PBEsol gives orthorhombic O6Sn2TaTi [Pmm2, #25] a cell volume per atom of 12.7 Å3/atom. GFN1-xTB (tight binding) gives monoclinic CGeSi2 [Cm, #8] (ε_biax = -1.2% in the (010) plane) a cell volume per atom of 15.9 Å3/atom. Experimentally, unstrained AlCu (C2/m) has a volume of 14.03 Å³/atom (diffraction). PBEsol gives tetragonal AlCu [P4/mmm, #123] (ε_biax = +0.75% in the (001) plane) a cell volume per atom of 13.1 Å3/atom. PBE+D3(BJ) predicts that monoclinic PtS4Zr [P2/m, #10] has a cell volume per atom of 19.6 Å3/atom.